First-principles data

formula	space group	functional	remark	result	lab value
Co2Ge3SbO12	Cmm2, no. 35	r2SCAN+U	-	maximum on-site magnetic moment 0.91 Bohr magnetons; spontaneous magnetization 0.00 T; FM stabilisation energy against the most favourable competing order -4 meV per magnetic atom	-
Mn5FeN2	Cmmm, no. 65	DFT-r2SCAN	-	maximum on-site magnetic moment 3.97 Bohr magnetons; FM stabilisation energy against the most favourable competing order -124.8 meV per magnetic atom	-
SrY3Si4	P-1	r2SCAN+rVV10	the magnetic order is undecided	maximum on-site magnetic moment 0.06 Bohr magnetons; spontaneous magnetization 0.03 T; absolute value of the spin polarization at EF 2 %	-
CdPd7BrF15	P1	r2SCAN0	-	maximum on-site magnetic moment 1.51 Bohr magnetons; spontaneous magnetization 0.07 T; FM stabilisation energy against the most favourable competing order -27.9 meV per magnetic atom	-
GdSb18As5S36	P1, no. 1	r2SCAN+rVV10	the magnetic order is undecided	maximum on-site magnetic moment 6.97 Bohr magnetons; spontaneous magnetization 0.06 T; FM stabilisation energy against the most favourable competing order 0.0 meV per magnetic atom	-
AlTi6O3	P-3m1, no. 164	DFT-r2SCAN	the magnetic order is undecided	maximum on-site magnetic moment 0.34 Bohr magnetons; spontaneous magnetization 0.00 T; absolute value of the spin polarization at EF 0.00 %; FM stabilisation energy against the most favourable competing order -3 meV per magnetic atom	-
Gd8Lu4Al17Si3O45N3	P1, no. 1	DFT-r2SCAN	the magnetic order is undecided	maximum on-site magnetic moment 6.87 Bohr magnetons; spontaneous magnetization 0.00 T; FM stabilisation energy against the most favourable competing order -1 meV per magnetic atom	-
Cr3Te2Se2	C2/m, no. 12	DFT-r2SCAN	-	maximum on-site magnetic moment 3.39 Bohr magnetons; spontaneous magnetization 0.73 T; absolute value of the spin polarization at EF 100 %; FM stabilisation energy against the most favourable competing order 28 meV per magnetic atom	-
La2Co7	R-3m, no. 166	DFT-r2SCAN	-	maximum on-site magnetic moment 1.88 Bohr magnetons; spontaneous magnetization 0.81 T; absolute value of the spin polarization at EF 69 %; FM stabilisation energy against the most favourable competing order 13 meV per magnetic atom	La2Co7 (P63/mmc): saturation moment per atom = 0.733 μB
FeCoB8	P2/m	DFT-r2SCAN	-	maximum on-site magnetic moment 0.80 Bohr magnetons; spontaneous magnetization 0.25 T; absolute value of the spin polarization at EF 53 %; FM stabilisation energy against the most favourable competing order 45.8 meV per magnetic atom	-
Pb2Y4N3	P-3m1	DFT-r2SCAN	the magnetic order is undecided	maximum on-site magnetic moment 0.05 Bohr magnetons; spontaneous magnetization 0.05 T; absolute value of the spin polarization at EF 9 %	-
V2S3	P21/m	r2SCAN+rVV10	-	maximum on-site magnetic moment 1.61 Bohr magnetons; spontaneous magnetization 0.00 T; FM stabilisation energy against the most favourable competing order -31 meV per magnetic atom	-
YCo4Si	Cmmm, no. 65	DFT-r2SCAN	-	maximum on-site magnetic moment 1.85 Bohr magnetons; spontaneous magnetization 0.00 T; absolute value of the spin polarization at EF 0.00 %; FM stabilisation energy against the most favourable competing order -6 meV per magnetic atom	YCo4Si (alloy, P6/mmm): saturation moment per atom = 0.4491 μB (5 K, SQUID saturation magnetisation); YCo4Si (hexagonal CaCu5-type, P6/mmm): ordered moment = 0.56 μB (for Co, 5 K, powder neutron diffraction)
NiC4N6	P42/mnm	DFT-r2SCAN	-	maximum on-site magnetic moment 1.66 Bohr magnetons; spontaneous magnetization 0.14 T; FM stabilisation energy against the most favourable competing order 3 meV per magnetic atom	NiC4N6 (Pnnm): ordered moment = 2.21 μB (for Ni, neutron powder diffraction)
TiV2O4	P1	DFT-r2SCAN	the magnetic order is undecided	maximum on-site magnetic moment 1.74 Bohr magnetons; spontaneous magnetization 0.11 T; absolute value of the spin polarization at EF 100 %; FM stabilisation energy against the most favourable competing order -69 meV per magnetic atom	-
Mn2ScSbO6	P1, no. 1	r2SCAN+U	-	maximum on-site magnetic moment 4.19 Bohr magnetons; spontaneous magnetization 0.00 T; FM stabilisation energy against the most favourable competing order -13 meV per magnetic atom	Mn2ScSbO6 (R3): ordered moment = 4.62 μB (for Mn, 4 K, neutron powder diffraction)
UCoC2	P4/nmm, no. 129	DFT-r2SCAN	-	maximum on-site magnetic moment 1.01 Bohr magnetons; spontaneous magnetization 0.00 T; absolute value of the spin polarization at EF 0.00 %; FM stabilisation energy against the most favourable competing order -39 meV per magnetic atom	-
MnFeCo2	P4/mmm	DFT-r2SCAN	-	maximum on-site magnetic moment 3.12 Bohr magnetons; spontaneous magnetization 2.30 T; absolute value of the spin polarization at EF 51 %; FM stabilisation energy against the most favourable competing order 191 meV per magnetic atom	-
HfMnAs2	P-3m1, no. 164	DFT-r2SCAN	the magnetic order is undecided	maximum on-site magnetic moment 3.98 Bohr magnetons; spontaneous magnetization 0.65 T; absolute value of the spin polarization at EF 3 %; FM stabilisation energy against the most favourable competing order 2 meV per magnetic atom	-
Cu3Ga9O16	P-1, no. 2	r2SCAN+U+rVV10	-	maximum on-site magnetic moment 0.68 Bohr magnetons; spontaneous magnetization 0.00 T; FM stabilisation energy against the most favourable competing order -3 meV per magnetic atom	-
MnSc2Se2S2	Cm, no. 8	DFT-r2SCAN	-	maximum on-site magnetic moment 4.30 Bohr magnetons; spontaneous magnetization 0.00 T; FM stabilisation energy against the most favourable competing order -16 meV per magnetic atom	-
Na2La7	P-3m1, no. 164	r2SCAN+rVV10	-	maximum on-site magnetic moment 0.19 Bohr magnetons; spontaneous magnetization 0.00 T; absolute value of the spin polarization at EF 0.00 %; FM stabilisation energy against the most favourable competing order -59 meV per magnetic atom	-
Ca6Sc4Mg19	F-43m	DFT-r2SCAN	the magnetic order is undecided	maximum on-site magnetic moment 0.17 Bohr magnetons; spontaneous magnetization 0.02 T; absolute value of the spin polarization at EF 0.00 %	-
Ni19OsO20	P-1	r2SCAN+U	-	maximum on-site magnetic moment 1.66 Bohr magnetons; spontaneous magnetization 0.03 T; absolute value of the spin polarization at EF 48 %; FM stabilisation energy against the most favourable competing order -86 meV per magnetic atom	-